MnSO3 (P21/c): theory against experiment

Volume. Calculations give 13.54 Å³/atom with r2SCAN+U. In the lab it is 13.38 Å³/atom (diffraction).